Simulation summary

TPSS predicts that the lutetium yttrium aluminum oxide Lu2YAlO6 [I4/m] (same cell size and shape as Lu2ScAlO6) (remark: doubtful) has a hole eff. mass (directional harmonic avg.) of 1.734 m0.
GGA-PBE gives arsenopyrite (FeAsS) ([100], [010] shear strain component = +2.25%) (remark: doubtful) a hole eff. mass (directional harmonic avg.) of 1.770 m0.
MACE-MPA-0 (machine-learned potential) predicts that the beryllium zinc telluride BeZn3Te4 [Cm] (Cm ordered phase, 46% dissimilar pairs) has an E_form of -0.46 eV/atom.
PET-OMat-S (machine-learned potential) predicts that the lutetium thallium selenide LuTlSe2 [R-3m] has a lowest q = 0 optical phonon frequency ν_opt (minus sign if imaginary) of 37.27 cm^-1.
GGA-PBE predicts that rutile FeF2 [P4_2/mnm] ((001)-plane biaxial strain: +1%) (remark: doubtful: it relaxed to a cell whose proportions differ from the given one's by over 8%) has a magnetic moment per atom of 0.00 Bohr magnetons per atom. In the lab, FeF2 (amorphous) shows a saturation moment per atom of 1.3 μB (film, approximate; saturated at high field, below 21 K, magnetization).
GGA-PBEsol gives Si an average volume per atom of 20.1 Å3/atom. Measurements on it find a volume of 20.02 Å³/atom (298 K, diffraction).
PBE+D3(BJ) predicts that the chromium vanadium sulfide CrVS4 [P2/m] ((001)-plane biaxial strain: +2%) has a density of electronic states g(E) within roughly 0.2 eV on either side of the Fermi level of 0.627 states/eV per atom, an electron spin polarization in an energy window around EF of -7.48 %, a largest single-site spin moment (m_max) of 2.102 μB, a strain energy of 5.722 meV/atom and an average in-plane stress (σxx + σyy)/2 (tensile > 0) of 2.564 GPa.
GGA-PBE gives the samarium iron antimonide SmFe2Sb2 [I4/mmm] an average volume per atom of 21.7 Å3/atom.
r2SCAN+rVV10 predicts that the zirconium molybdenum sulfide ZrMoS4 [P-6m2] has an average volume per atom of 20.2 Å3/atom.
GGA-PBE gives the scandium indium aluminum nitride Sc3InAlN5 [C2/m] a theoretical density of 5.120 g/cm3, an average nearest-neighbor distance ⟨dNN⟩ of 2.177 Å, a unit-cell edge length a of 5.496 Å, a unit cell dimension b of 15.72 Å, a unit cell dimension c of 5.521 Å and a β angle of the conventional unit cell of 109.5 deg.
GGA-PBEsol gives rhombohedral LaAlO3 [R-3c] (uniaxial [0001] strain of +3%, laterally clamped) a calculated smallest valence-to-conduction band gap at the same k-point of 3.949 eV. Measurements on unstrained LaAlO3 (perovskite, R-3c) find a band gap of 5.6 eV.
r2SCAN meta-GGA gives KLaSiS4 [P2_1/m] ((001)-plane biaxial strain: +1.2%) (remark: doubtful) a hole eff. mass (directional harmonic avg.) of 0.809 m0.
rev-vdW-DF2 predicts that 1T-TiTe2 [P-3m1] ((0001)-plane biaxial strain: -0.8%) has a lowest q = 0 optical phonon frequency ν_opt (minus sign if imaginary) of 99.19 cm^-1.
GGA-PBEsol gives α-cristobalite SiO2 ((001)-plane biaxial strain: +1.2%) a lowest q = 0 optical phonon frequency ν_opt (minus sign if imaginary) of 40.92 cm^-1, an average electronic part of the relative permittivity of 2.218, a directionally averaged long-wavelength refractive index of 1.489 and a ne − no of -0.006. In experiments on unstrained SiO2 (P41212), the electronic permittivity is 2.2 (along c). In experiments on unstrained SiO2 (low-cristobalite, P41212), the refractive index is 1.487 (at 589 nm, 298 K, synthetic, mean index, white light, immersion). In experiments on unstrained SiO2 (α-cristobalite, P41212), the size of the birefringence is 0.003 (at 589 nm, approximate value).
PBEsol+D3(BJ) predicts that Na6AsPS4Se4 [P1] has a CBM effective mass of 0.50 m0.
GGA-PBEsol gives the nickel oxide NiO [R-3m] (+2.4% [0001] uniaxial strain) a unit-cell edge length a of 2.896 Å, a unit cell dimension c of 7.260 Å, a theoretical density of 7.054 g/cm3, an average nearest-neighbor distance ⟨dNN⟩ of 2.064 Å, a shortest Ni–neighbor distance in the first coordination shell of 2.064 Å and a longest center-to-vertex distance in the Ni coordination polyhedron of 2.064 Å. Measurements on unstrained NiO (NaCl type, rhombohedrally distorted, R-3m) find a = 4.18 Å. Measurements on unstrained NiO (trigonal, R-3m) find a density of 6.79 g/cm³ (296 K, X-ray density).
optB88-vdW predicts that LaZn5 intermetallic [P6/mmm] (remark: doubtful: it includes the strain energy of another functional's geometry) has an E_form of -0.31 eV/atom. In the lab, it shows a formation enthalpy of -188.4 kJ/mol (powder, 298 K, solution calorimetry in liquid tin).
GGA-PBEsol predicts that In4Al2N3As3 [Pmm2] has an average volume per atom of 19.1 Å3/atom.
PET-OMat-S (machine-learned potential) gives CoZnO2 [Cm] (-1.5% biaxial strain in the (001) plane) an average volume per atom of 12.1 Å3/atom.
HSE06@PBE gives Ge3STe2 [P-3m1] a calculated E_gap of 0.62 eV.
HSE06@PBE gives ZrGeSi2O8 [C2] a calculated E_gap of 6.43 eV.
GGA-PBE predicts that Tb2Co2In intermetallic [P4/mbm] has a unit-cell edge length a of 7.118 Å and a unit cell dimension c of 3.963 Å.
PBE+D3 gives a sheet of BiTeCl (+1.6% uniaxial strain along the shortest lattice vector) (remark: without LO-TO splitting) a maximum zone-center phonon frequency (no LO-TO splitting) of 186 cm^-1.
GGA-PBEsol predicts that AuCu3 intermetallic [Pm-3m] (same cell size and shape as AuAg3) has a density of electronic states g(E) within roughly 0.2 eV on either side of the Fermi level of 0.339 states/eV per atom, a Voigt–Reuss–Hill shear modulus of 14.89 GPa, an E_VRH of 37.26 GPa, an elastic stiffness coefficient c11 of 40.90 GPa, an elastic stiffness coefficient c12 of 16.95 GPa and an elastic stiffness coefficient c44 of 17.23 GPa. Measurements on unstrained AuCu3 (fcc, Fm-3m) find a Young's modulus of 114.74 GPa (polycrystal).
PET-OMat-S (machine-learned potential) gives hexagonal MnPtGa [P6_3/mmc] an E_form of -0.45 eV/atom.
SevenNet-l3i5 (machine-learned potential) gives CaSrO2 [P4/mmm] an average volume per atom of 17.7 Å3/atom.
GGA-PBE gives the tantalum niobium nitride TaNb2N3 [P-3m1] a unit-cell edge length a of 3.131 Å, a unit cell dimension c of 7.634 Å, a theoretical density of 10.47 g/cm3 and an average nearest-neighbor distance ⟨dNN⟩ of 2.201 Å.
HSE06 hybrid DFT predicts that the strontium hafnium tin oxide Sr3HfSn2O9 [P4/mmm] has a calculated smallest valence-to-conduction band gap at the same k-point of 4.029 eV.
GW (G0W0@PBE) gives rock-salt LiBr [Fm-3m] a calculated E_gap of 7.17 eV. In experiments on it, the band gap is 7.6 eV (rock salt, mostly low-temperature values).
GGA-PBE gives the cesium lead iodide CsPbI3 [Pm-3m] a calculated E_gap of 1.25 eV.
r2SCAN meta-GGA gives YZr [P-6m2] an average volume per atom of 27.5 Å3/atom.
GGA-PBEsol gives Mg2CeLa [Fm-3m] (-1% biaxial strain in the (001) plane) (remark: doubtful) a density of electronic states g(E) within roughly 0.2 eV on either side of the Fermi level of 2.592 states/eV per atom and an electron spin polarization in an energy window around EF of 58.22 %.